Computed values

Within PBE, Ga3Al3As5Sb in Cm (+2% biaxial strain in the (001) plane) is found to have a cell volume per atom of 25.5 Å^3/atom.
Within LAK, HfZr₂NbSi₄ in Pmm2 is found to have a cell volume per atom of 18.0 Å^3/atom.
CuNi₂O₄ in Fd3̄m (under biaxial strain of -0.8% in the (001) plane) was studied in PBEsol, where its cell volume per atom equals 9.4 Å^3/atom.
IrNiSi₄ in R3̄m (under an applied pressure of 2.5 GPa) was studied in SevenNet-l3i5 (machine-learned potential), where its cell volume per atom equals 14.3 Å^3/atom.
SnSi6C7 in R3m (+1.5% uniaxial strain along [11-20]) was studied in PET-MAD-S 1.6 (machine-learned potential), where its cell volume per atom equals 11.3 Å^3/atom.
Cu₂PbSiO₄ in Pmmm was studied in PBE+D3(BJ), where its cell volume per atom equals 11.2 Å^3/atom.
As measured, NaAgO (I-4m2) has a volume of 17.37 Å³/atom (diffraction). NaAgO in F-43m was studied in PBEsol, where its cell volume per atom equals 14.5 Å^3/atom.
Within AM05, SnBr₂ (stannous bromide) in P4₂/mnm is found to have a cell volume per atom of 36.7 Å^3/atom.
Within LDA, Hg2STe in P3m1 is found to have a cell volume per atom of 28.1 Å^3/atom.
Within PBE+D3, Ga3NAs2 in I-4m2 is found to have a cell volume per atom of 18.9 Å^3/atom.
Zr₅AsPTe₄ in R3m was studied in PBE+D3(BJ), where its cell volume per atom equals 23.0 Å^3/atom.
In experiments on GeS (Pnma), the volume is 20.48 Å³/atom (diffraction). Within rVV10, α-germanium monosulfide is found to have a cell volume per atom of 22.2 Å^3/atom.